Calculations on Cs3SbS3 (space group R3m) with PET-MAD-S 1.6+D3(BJ) (machine-learned potential) yield a mean atomic volume of 36.3 Å3/atom.
Calculations on YScO4 (space group Cm) (at 6 GPa) with DFT-r2SCAN yield a mean atomic volume of 11.3 Å3/atom.
Calculations on Heusler TiNi2Al with SOGGA yield a mean atomic volume of 12.3 Å3/atom.
Calculations on orthorhombic YRu2Si2 (space group Fmmm, No. 69) with HISS yield a mean atomic volume of 16.2 Å3/atom.
Calculations on hexagonal WTaCu2 (space group P-6m2, No. 187) with DFT-r2SCAN yield a mean atomic volume of 14.6 Å3/atom.
With optPBE-vdW, we obtain for tetragonal ordered Ta0.5Nb0.5Ru2Pt (space group I4/mmm, No. 139) a mean atomic volume of 15.2 Å3/atom.
Calculations on rhombohedral Pb3SnO6 (space group R-3, No. 148) (+1% strain applied along the [11-20] axis) with DFT-PBEsol yield a mean atomic volume of 14.5 Å3/atom.
With DFT-HSE06, we obtain for Pb2Ge2STe3 (space group R3m) a mean atomic volume of 29.3 Å3/atom.
With DFT-PBEsol, we obtain for orthorhombic MgYZn2In (space group F222, No. 22) a mean atomic volume of 20.3 Å3/atom.
Calculations on BaSeBr (space group Immm) with DFT-HSE06 yield a mean atomic volume of 37.1 Å3/atom.
Calculations on Nb3TiC2Sn2 (space group P3m1) with PET-OMAD-S (machine-learned potential) yield a mean atomic volume of 15.3 Å3/atom.
With MACE-MPA-0 (machine-learned potential), we obtain for cubic Na3SbS4 (space group I-43m, No. 217) a mean atomic volume of 24.0 Å3/atom. Experiment gives Na3SbS4 (P-421c) a volume of 23.39 Å³/atom (diffraction).
Calculations on orthorhombic CrPt2 (space group Immm, No. 71) with r2SCAN+rVV10 (remark: not the ground state; doubtful) yield a mean atomic volume of 13.8 Å3/atom.
With Stillinger-Weber (force field), we obtain for HgZn3S3Se (space group R3m) a mean atomic volume of 21.8 Å3/atom.
With DFT-PBEsol, we obtain for hexagonal Zr2S (space group P6_3/mmc, No. 194) (+1.5% strain applied along the [0001] axis) a mean atomic volume of 19.8 Å3/atom.
With SCAN, we obtain for trigonal Pt2Al3 (space group P-3m1, No. 164) a mean atomic volume of 15.6 Å3/atom.